Calculated properties

Within HSE06+D3(BJ), Mo3VS8 (space group P-6m2, No. 187) is found to have a magnetic moment of 0.08 μB per atom.
Within r²SCAN+D3(BJ), 1T-Lu2CCl2 is found to have a theoretical band gap of 1.16 eV.
Al7As4Sb3 (space group R3) (+2.4% uniaxial strain along [0001]) was studied in DFT (PBEsol), where its hole mass (harmonic mean over directions) equals 0.202 m_e, its energy relative to the unstrained cell equals 4.807 meV/atom and its uniaxial stress, positive in tension equals 2.556 GPa.
Within hybrid DFT (HSE06), MgY2Pd3 (space group P4/mmm, No. 123) is found to have a lowest optical phonon at the zone centre (negative if imaginary) of 65.27 cm⁻¹.
Within DFT (r2SCAN), InHOSe (space group P21/m, No. 11) is found to have an electron effective mass of 0.20 electron masses.
Within r²SCAN+rVV10, CrIrTe (space group Cmcm, No. 63) is found to have a theoretical band gap of 0.00 eV.
CdHfF6 (space group P4/mmm, No. 123) (P4/mmm ordering, 67% unlike pairs) was studied in DFT (r2SCAN), where its density equals 4.433 g/cm³ and its mean distance to the nearest neighbour equals 2.006 Å.
tetragonal CHN (at a pressure of 2 GPa) was studied in HSE06+D3 (remark: doubtful), where its hole mass (harmonic mean over directions) equals 2.226 m_e.
Mn4Ni (space group I4/m, No. 87) was studied in DFT (PBEsol), where its formation energy equals 0.00 eV per atom.
Sb4TeSe3I4 (space group P3m1, No. 156) was studied in PET-OMAD-S+D3(BJ) (machine-learned potential), where its bulk modulus equals 30 GPa.
Within DFT (PBEsol), PtInSi (space group P4/nmm, No. 129) (uniaxially strained by +1.5% along [110]) is found to have a density of states within about 0.2 eV of the Fermi level of 0.332 states/eV per atom, an energy relative to the unstrained cell of 1.117 meV/atom and a uniaxial stress, positive in tension of 1.154 GPa.
SrMnSn (space group P4/nmm, No. 129) (at a pressure of 2 GPa) was studied in DFT (r2SCAN), where its volume equals 26.9 Å³ per atom. Measurements on SrMnSn (P4/nmm) at ambient pressure find a volume of 27.89 Å³/atom (diffraction).
Within DFT (LDA), PtTa2S4Se2 (space group C2/m, No. 12) (uniaxially strained by +1.2% along [010]) is found to have a theoretical band gap of 0.00 eV.
InFeIr2 (space group Fm-3m, No. 225) (constrained to the MgFeIr2 lattice) was studied in DFT (PBEsol), where its density of states within about 0.2 eV of the Fermi level equals 0.833 states/eV per atom, its mean Fermi velocity equals 2.215 10⁵ m/s, its spin polarisation near the Fermi level equals -77.96 %, its shear modulus (Hill average) equals 76.94 GPa, its Young's modulus (Hill average) equals 214.5 GPa and its elastic constant C11 equals 375.8 GPa.
Within r²SCAN+D3(BJ), HfZrTiTe6 (space group Cm, No. 8) is found to have a volume of 29.5 Å³ per atom.
Tl2VSCl5 (space group I4mm) (+3% biaxial strain in the (001) plane, other dimensions held) was studied in DFT (r2SCAN), where its energy relative to the unstrained cell equals 5.012 meV/atom and its mean in-plane stress, positive in tension equals 1.147 GPa.
Within DFT (r2SCAN), monoclinic copper germanium sulphide (space group Cc, No. 9) (+2.25% shear, axes [001] and [010]) is found to have an energy relative to the unstrained cell of 1.138 meV/atom and a shear stress of 0.885 GPa.
L12 ScIr3 (space group Pm-3m, No. 221) (at a pressure of 2 GPa) was studied in DFT (r2SCAN), where its volume equals 14.9 Å³ per atom.
Within AM05, CdSiBr6 (space group R-3, No. 148) is found to have a formation energy of -0.65 eV per atom.
Zn3STe2 (space group Imm2, No. 44) was studied in DFT (r2SCAN), where its lattice constant a equals 4.162 Å, its lattice constant b equals 12.48 Å, its lattice constant c equals 5.845 Å, its density equals 5.288 g/cm³ and its mean distance to the nearest neighbour equals 2.446 Å.
Within OFR2, In5GaAs2Sb4 (space group Pm, No. 6) (remark: doubtful: it includes the strain energy of another functional's geometry) is found to have a formation energy of -0.05 eV per atom.
Within HSE12, NbMoWReSe8 (space group Pmm2, No. 25) (biaxially strained by +1.5% in the (010) plane, cell otherwise fixed) is found to have a theoretical band gap of 0.00 eV.
C2N2S2Se (space group Pnma) (+3.6% biaxial strain in the (001) plane) was studied in rVV10, where its hole mass (harmonic mean over directions) equals 2.678 m_e, its energy relative to the unstrained cell equals 3.063 meV/atom and its mean in-plane stress, positive in tension equals 0.696 GPa.
ordered Cu2MgSi0.5Ge0.5S4 (space group Amm2, No. 38) was studied in DFT (r2SCAN), where its volume equals 18.9 Å³ per atom.
Within DFT (PBEsol), HfTa4C3N (space group Cm) (+1% uniaxial strain along [100], other dimensions held) is found to have a density of states within about 0.2 eV of the Fermi level of 0.430 states/eV per atom, an energy relative to the unstrained cell of 1.763 meV/atom and a uniaxial stress, positive in tension of 4.726 GPa.
Within r²SCAN0, TlPbBr3 (space group Pnma, No. 62) is found to have a theoretical band gap of 4.17 eV.
Within PET-OMat-S (machine-learned potential), ordered MnCo2Ge0.75Si0.25 (space group R-3m, No. 166) is found to have a lowest optical phonon at the zone centre (negative if imaginary) of 75.26 cm⁻¹.
Within r²SCAN+D3(BJ), ZrSn2S4Se2 (space group Cm, No. 8) (uniaxial strain ∥ [010]: +2.4%, transverse dimensions constant) is found to have a hole mass (harmonic mean over directions) of 0.911 m_e, an energy relative to the unstrained cell of 5.242 meV/atom and a uniaxial stress, positive in tension of 2.872 GPa.
cubic SrVO3 (space group Pm-3m) (+4.5% shear strain between [110] and [001]) was studied in DFT (LDA) (remark: doubtful), where its energy relative to the unstrained cell equals 8.661 meV/atom and its shear stress equals 5.702 GPa.
CaIn (space group Pm-3m, No. 221) was studied in DFT (r2SCAN), where its volume equals 28.4 Å³ per atom.
Within DFT (r2SCAN), Ga8N4As3Sb (space group P3m1, No. 156) is found to have a density of states within about 0.4 eV of the Fermi level of 0.142 states/eV per atom.
Within DFT (LDA), LuIn3 (space group Pm-3m, No. 221) is found to have a density of states within about 0.4 eV of the Fermi level of 0.418 states/eV per atom, a shear modulus (Hill average) of 33.26 GPa, a Young's modulus (Hill average) of 86.18 GPa, an elastic constant C11 of 110.8 GPa, an elastic constant C12 of 49.98 GPa and an elastic constant C44 of 35.30 GPa.